First-principles data

crystal & symmetry & case & theory & remark & result & lab value \\
\hline
tungsten diarsenide (WAs$_2$) & C2/m & (001) plane strained biaxially by -0.5% & r2SCAN & without LO-TO splitting & top optical phonon 298 cm⁻¹ & - \\
FePt & Amm2 & - & PBEsol & - & energy of formation -0.1 eV per atom & FePt (P4/mmm): formation enthalpy = -0.2384 eV/atom (high-temperature direct synthesis calorimetry) \\